With LDA, we obtain for Y2PtCd (Fm-3m) a ΔH_f of -0.75 eV per atom. With r²SCAN, we obtain for trigonal Zn2Hg2SSe3 (P3m1, no. 156) (remark: doubtful: the gap is so narrow that the bands may be inverted) an electron band mass of 0.05 mₑ. With r2SCAN+D3(BJ), we obtain for monoclinic GeSn2Se6 (C2/m, no. 12) a theoretical smallest direct gap of 0.597 eV. With r²SCAN, we obtain for InGaB2N4 (I-42m) (-1.6% uniaxial strain along [001]) a theoretical band gap of 2.49 eV. With HSE, we obtain for hexagonal SrZnSi (P63/mmc, no. 194) a D(E) averaged from about 0.2 eV below to about 0.2 eV above E_F of 0.110 states/eV per atom. With HSE, we obtain for trigonal SrMg5P4 (P-3m1, no. 164) a theoretical band gap of 1.90 eV. With HSE, we obtain for tetragonal Au2InBi2Sb (P-4m2, no. 115) an atomic volume of 27.0 Å³/atom. Measurements on unstrained CuBiW2O8 (P1) find a band gap of 1.97 eV (powder, band-edge photoluminescence). Calculations on triclinic CuBiW2O8 (P1, no. 1) ((001) biaxial strain, ε = +0.5%) with HSE yield a theoretical band gap of 2.32 eV. With GGA-PBEsol, we obtain for trigonal LiHgBiF6 (P3, no. 143) a theoretical smallest direct gap of 3.805 eV. With optB88-vdW, we obtain for orthorhombic Cr2SnGe3 (Amm2, no. 38) a ΔH_f of 0.24 eV per atom. With r²SCAN, we obtain for cubic TiIrCdAl (F-43m, no. 216) a crystal density of 10.03 g/cc, an average distance from each atom to its closest neighbor of 2.732 Å, a unit-cell parameter a of 6.310 Å and a mean Cd-site bond distance (CN = 8) of 2.732 Å. With PBEsol+SOC, we obtain for monoclinic VW2CN2 (C2, no. 5) (5 GPa) a D(E) averaged from about 0.2 eV below to about 0.2 eV above E_F of 0.328 states/eV per atom. Calculations on orthorhombic Nb2CN (Amm2, no. 38) with LDA yield a theoretical band gap of 0.00 eV. Calculations on C2INO (P-1) (on the lattice of C2BrNO) with HSE06+D3 (remark: without LO-TO splitting) yield a maximum zone-center phonon frequency (no LO-TO splitting) of 2370 cm⁻¹. With LAK, we obtain for Cs2SnCl4I2 (I4/mmm) a ΔH_f of -1.64 eV per atom. Calculations on hexagonal MoCo5 (P-62m, no. 189) with EAM (force field) yield a G_H of 34.77 GPa, an E_Hill of 97.67 GPa, a C11 of 211.1 GPa, a C12 of 182.3 GPa, a C13 of 108.7 GPa and a C33 of 311.5 GPa. Calculations on TaCuGa2 (P4/mmm) with HSE yield a D(E) averaged from about 0.2 eV below to about 0.2 eV above E_F of 0.166 states/eV per atom and an average Fermi velocity of 9.672 10⁵ m/s. Calculations on orthorhombic WRuIr2 (Cmcm, no. 63) with GGA-PBEsol yield a lowest zone-centre optic mode frequency (negative when imaginary) of 106.3 cm⁻¹, an electron-phonon mass enhancement parameter λ of 0.258 and an average distance an electron travels between collisions at room temperature of 14.18 nm. With LDA, we obtain for monoclinic K2Li3I5 (C2/m, no. 12) a ΔH_f of -1.72 eV per atom. With GFN1-xTB (tight binding), we obtain for orthorhombic Al5P4As (Imm2, no. 44) an atomic volume of 21.5 Å³/atom. With optPBE-vdW, we obtain for tetragonal Zn2PBr (I-42d, no. 122) an atomic volume of 24.7 Å³/atom. Calculations on tetragonal LiHg2AlSe4 (I-4, no. 82) ((110) biaxial strain, ε = +2%) with WC yield a theoretical band gap of 0.77 eV. With AM05, we obtain for rhombohedral LaAuSi2 (R-3m, no. 166) (in the LaRhSi2 lattice) a D(E) averaged from about 0.2 eV below to about 0.2 eV above E_F of 0.171 states/eV per atom and an average Fermi velocity of 5.458 10⁵ m/s. With vdW-DF3-opt1, we obtain for tetragonal Ta2Ti2GeSi (P4mm, no. 99) a D(E) averaged from about 0.2 eV below to about 0.2 eV above E_F of 0.576 states/eV per atom.